Formula & Symmetry & System & Functional & Remark & Result & experiment \\
\hline
titanium aluminum niobium carbide (TiAlNb2C4) & C2/m, No. 12 & (010) slab, d_slab = 6.2 Å & PET-OMat-S (machine-learned potential) & - & surface energy 2.72 J/m² & - \\
intermetallic ZrTiCu & - & slab cut parallel to the (110) plane, around 9 angstroms thick, outermost copper swapped out for lithium & PBEsol & - & density of states within about 0.2 eV of the Fermi level 1.158 states/eV per atom; spin polarisation near the Fermi level -1.00 %; largest spin moment on one atom 0.823 μB & - \\
MgBaAsF & - & slab cut parallel to the (100) plane, roughly 11 angstroms thick, using the ordered phase's crystallographic axes & r2SCAN & - & electron affinity 2.22 eV & - \\
strontium palladium telluride (SrPdTe) & P-6m2, No. 187 & (11-20) slab, d_slab = 4.6 Å & sX-LDA & - & theoretical smallest direct gap 1.697 eV & - \\
tantalum molybdenum nitride (Ta2MoN3) & P-62m, No. 189 & (10-11) slab, d_slab = 9.7 Å & HSEsol & doubtful: it includes the strain energy of another functional's geometry & surface energy 2.29 J/m² & - \\
Cd4MgS3Se2 & P1, No. 1 & neutral magnesium-on-cadmium antisite (next to 3 S and 1 Se), 30 atoms per supercell & SOGGA & - & theoretical widest gap near the Fermi level 0.818 eV; theoretical gap between filled and empty levels 0.818 eV & - \\
strontium arsenide (Sr3As2) & Immm, No. 71 & (100) slab, d_slab = 13.7 Å & r2SCAN & - & work function 3.03 eV & - \\
titanium indium sulfide (Ti2InS) & R3m, No. 160 & neutral oxygen in an interstitial position, relative to the pure elements, supercell of 28 atoms & MACE-MPA-0 (machine-learned potential) & - & formation energy -3.02 eV & - \\
intermetallic NbAu2 (10-10) & P6/mmm, No. 191 & d_slab = 4.0 Å & WC & doubtful: it includes the strain energy of another functional's geometry & surface energy 1.96 J/m² & - \\
gallium sulfide (GaS2) & P-1, No. 2 & - & HISS & - & mean electron effective mass 0.42 electron masses & - \\
intermetallic AgAuCuSn (11-20) & P3m1, No. 156 & d_slab = 4.2 Å & r2SCAN+D3(BJ) & doubtful: it includes the strain energy of another functional's geometry & surface energy 1.03 J/m² & - \\
intermetallic MgLaZnIn2 & I-4m2, No. 119 & neutral vacancy on the magnesium sublattice, 25 atoms per supercell & LDA & - & density of states within about 0.4 eV of the Fermi level 0.443 states/eV per atom & - \\
HgCdSeTe & P3m1, No. 156 & chlorine at the selenium position (site 1 of 3), site fraction 1/9 & PBEsol & - & substitution energy -0.10 eV & - \\
MgGeF4 & P1, No. 1 & - & rVV10 & - & formation energy -2.92 eV per atom & - \\
RuCu8 & I4/mmm & - & PBEsol & - & formation energy 0.14 eV per atom & - \\
hafnium nickel selenide (Hf6NiSe2) & P31m, No. 157 & neutral vacancy on the hafnium sublattice (11-fold site), relative to the pure elements, supercell of 27 atoms & r2SCAN+rVV10 & doubtful: it includes the strain energy of another functional's geometry & formation energy 1.72 eV & - \\
double perovskite Cs2NaFeCl6 & Fm-3m & neutral Cs interstitial, 30-atom cell & r2SCAN+rVV10 & - & theoretical widest gap near the Fermi level 1.399 eV; theoretical gap between filled and empty levels 0.000 eV & undoped Cs2NaFeCl6 (cubic ordered double perovskite, Fm-3m): band gap 2.48 eV (single crystal, 90 K, optical absorption) \\
intermetallic NbIn & I4/mmm, No. 139 & lead at the indium position, site fraction 1/12 & r2SCAN & - & lattice constant a 9.995 Å; lattice constant c 3.434 Å; mean distance from the doped site to its 12 nearest neighbours 3.224 Å; change in volume per atom 0.652 % & - \\
intermetallic Sc3RhNi2Sn3 (10-10) & P-62m, No. 189 & d_slab = 6.3 Å & r2SCAN & - & density of states within about 0.2 eV of the Fermi level 0.666 states/eV per atom & - \\
ThIn2PbTe4 & P2/m & Tl substituting for In (site 1 of 2), 1 in 8 & r2SCAN & - & theoretical widest gap near the Fermi level 0.713 eV; theoretical gap between filled and empty levels 0.713 eV & - \\
intermetallic Fe3Co5 & R-3m, No. 166 & neutral boron in an interstitial position, Fe-rich case, periodic cell with 32 atoms & WC & doubtful: it includes the strain energy of another functional's geometry & formation energy 0.70 eV & - \\
bismuth sulfide (Bi5S8) & F-43m, No. 216 & - & BEEF-vdW & - & density of states within about 0.4 eV of the Fermi level 0.335 states/eV per atom & - \\
intermetallic W2Mo5 & I4/mmm, No. 139 & neutral vacancy on the tungsten sublattice, 35 atoms per supercell & HSE06 & - & density of states within about 0.4 eV of the Fermi level 0.434 states/eV per atom & - \\
Ir8Rh & I4/mmm & - & MS-B86bl & - & density of states within about 0.2 eV of the Fermi level 0.902 states/eV per atom & - \\
intermetallic Zr2AgAl & P4/mmm, No. 123 & thallium at the aluminum position, site fraction 1/8 & r2SCAN & - & density of states within about 0.4 eV of the Fermi level 0.733 states/eV per atom & - \\
V2SiN2S2 & P-6m2 & neutral S vacancy, 28-atom cell & r2SCAN & - & mean outward shift of the defect site's first shell of neighbours 0.078 Å; largest shift of a host atom 0.376 Å & - \\
barium iridium phosphide (BaIrP) & Cmce, No. 64 & (010) slab, d_slab = 7.7 Å & r2SCAN & - & density of states within about 0.2 eV of the Fermi level 0.474 states/eV per atom & - \\
NiFe & P4/nmm & (100) surface, 3.7 Å film & PBEsol & - & density of states within about 0.2 eV of the Fermi level 1.277 states/eV per atom; largest spin moment on one atom 2.734 μB & - \\
SrMg2Cu2Sn2 & R-3m & - & r2SCAN+rVV10 & - & density of states within about 0.2 eV of the Fermi level 0.218 states/eV per atom & - \\
ZrHf3C2N2 & R3m, No. 160 & boron at the carbon position (next to 3 Hf and 3 Zr), site fraction 1/8 & PBEsol & - & substitution energy 0.97 eV & - \\
rhombohedral Al4C3 & - & sodium at the aluminum position (1-fold site), Na doping level: 25% & optB88-vdW & - & theoretical widest gap near the Fermi level 2.392 eV; theoretical gap between filled and empty levels 0.000 eV & undoped Al4C3 (R-3m): band gap 3.0 eV (approximate value) \\
Sn2HfS3Se3 & P3m1, No. 156 & tellurium at the sulfur position (site 2 of 3), site fraction 1/12 & r2SCAN+D3(BJ) & - & lattice constant a 3.741 Å; lattice constant c 18.48 Å; mean distance from the doped site to its 3 nearest neighbours 2.857 Å; change in volume per atom 2.288 % & - \\